Calculated properties

1. monoclinic Cd2Sn2As2BiSb in No. 5, +1.2% [100] uniaxial strain: SevenNet-l3i5+D3(BJ) (machine-learned potential) mean atomic volume 31.6 A^3/atom
2. face-centered cubic elemental ruthenium: EAM (force field) mean atomic volume 14.3 A^3/atom; vs observed: Ru (P63/mmc): volume = 13.57 Å³/atom (diffraction)
3. monoclinic SbScSeSTe in No. 8: SevenNet-l3i5+D3(BJ) (machine-learned potential) incompressibility 38 GPa
4. trigonal Au3CsS2 in No. 164: DFT-r2SCAN formation enthalpy -0.58 eV per atom